First-principles data

## ordered ZnSiP1.5As0.5 in No. 5
PBEsol results
V/N: 19 A^3/atom

## La4AsPI4 in No. 12
r2SCAN+D3(BJ) results
V/N: 36 A^3/atom

## AlCd2PN4 in No. 31
r2SCAN results
V/N: 12 A^3/atom

## ordered Mg0.5Zn0.5C2N2S2 in No. 82
PBEsol results
remark: doubtful: two programs disagree under PBEsol
V/N: 22 A^3/atom

## VKCl6 in No. 216
HSE06 results
V/N: 30 A^3/atom

## 1T-NbSe2
optPBE-vdW results
V/N: 23 A^3/atom
measured: NbSe2 (P-6m2): volume 22.24 Å³/atom (diffraction)

## Al2BP2As in I-4m2, +1% uniaxial strain along [100]
PET-OMat-S (machine-learned potential) results
V/N: 18 A^3/atom

## PbSn2Si in No. 187
SevenNet-l3i5 (machine-learned potential) results
remark: doubtful: it relaxed to a cell whose proportions differ from the given one's by over 8%
V/N: 34 A^3/atom

## InCuScY in No. 216
SevenNet-l3i5 (machine-learned potential) results
V/N: 23 A^3/atom

## InTi3B4 in No. 47
r2SCAN results
V/N: 11 A^3/atom

## ordered PbGe0.5Si4.5 in No. 156
OFR2 results
V/N: 23 A^3/atom

## AuCaP in No. 194
r2SCAN results
V/N: 21 A^3/atom
measured: volume 20.47 Å³/atom (diffraction)